Benchmark for monoclinic CeTaO4 (P21/c)

Volume
- experiment: 13.36 Å³/atom (diffraction)
- calculated, DFT (r2SCAN): 13.44 Å³/atom
- calculated, r2SCAN+U: 13.48 Å³/atom